O3-type NaCrO2, -2% uniaxial strain along [1-100] by DFT-LDA (remark: not the ground state) -> largest spin moment on one atom 2.993 μB, energy relative to the unstrained cell 3.536 meV/atom, uniaxial stress, positive in tension -5.817 GPa
MnI2 (C2/m), +3.6% uniaxial strain along [010], other dimensions held by mBJ -> largest spin moment on one atom 4.453 μB [observed: unstrained MnI2 (trigonal, P-3m1): ordered moment = 4.6 μB (for Mn, 1.3 K)]
GdCo12B6 (R-3m) by PBE+U -> largest spin moment on one atom 6.930 μB [observed: ordered moment = 6.9 μB (for Gd, 4 K, neutron diffraction)]
HMnO2 (Pmn21) by HSE03 (remark: not the ground state) -> largest spin moment on one atom 3.352 μB
BaFe2TiO6 (R3) by DFT (PBEsol) -> largest spin moment on one atom 3.614 μB
WVSeTe3 (P3m1) by rev-vdW-DF2 -> largest spin moment on one atom 0.823 μB
Li2CoSe2 (P-4m2) by r²SCAN+rVV10 (remark: not the ground state) -> largest spin moment on one atom 2.449 μB
MnIO4 (Pnma) by r2SCAN meta-GGA -> largest spin moment on one atom 3.770 μB
Sr3Ni6P2As4 (Immm) by DFT (PBE) -> largest spin moment on one atom 0.000 μB
BiMn2NiO6 (Cmcm) by PBE+U -> largest spin moment on one atom 3.690 μB
perovskite RbMnF3 (Pm-3m), -4.5% biaxial strain in the (001) plane by BLYP+U -> largest spin moment on one atom 4.609 μB
MnGe (P213), on the lattice of RuGe by r2SCAN meta-GGA -> largest spin moment on one atom 2.886 μB [observed: unstrained MnGe (B20, P213): ordered moment = 1.81 μB (for Mn, neutron powder diffraction)]
ilmenite-type MgMnO3 by PBEsol+U -> largest spin moment on one atom 2.829 μB [observed: ordered moment = 2.527 μB (for Mn, 3 K, powder neutron diffraction)]
La3NiSnO8 (Cmcm) by r2SCAN meta-GGA -> largest spin moment on one atom 0.900 μB
KFeF3 (Pm-3m) by PW91 (remark: not the ground state) -> largest spin moment on one atom 3.474 μB [observed: ordered moment = 4.4 μB (perovskite, for Fe, neutron diffraction)]
Cu2MnTiTe4 (I-42m), at 4 GPa by DFT (PBE) -> largest spin moment on one atom 3.901 μB